Calculated properties

NiHgAl4 (R-3m, No. 166) by MACE-MPA-0 (machine-learned potential) -> V/N 17.7 Å³/atom
Mg3PAs (Pmm2, No. 25), biaxially strained by -1.5% in the (010) plane by SevenNet-l3i5 (machine-learned potential) -> V/N 22.7 Å³/atom
Ge3Hf3N8 (Cc, No. 9) by SevenNet-0 (machine-learned potential) -> V/N 14.7 Å³/atom
ordered CaZr0.5Ti0.5O3 (P4mm, No. 99) by SevenNet-0 (machine-learned potential) (remark: doubtful: it relaxed to a cell whose proportions differ from the given one's by over 8%) -> V/N 14.2 Å³/atom
CsCl-type RuAl by DFT (PBE) -> V/N 13.6 Å³/atom; vs experiment: volume = 13.39 Å³/atom (diffraction)
antiperovskite MgCo3C by DFT (PBE) -> V/N 10.7 Å³/atom
Cd4SSe2Te (P3m1), -1% biaxial strain in the (0001) plane by DFT (PBEsol) -> V/N 28.5 Å³/atom
Nb5MoN6 (Amm2, No. 38) by DFT (PBE) -> V/N 10.6 Å³/atom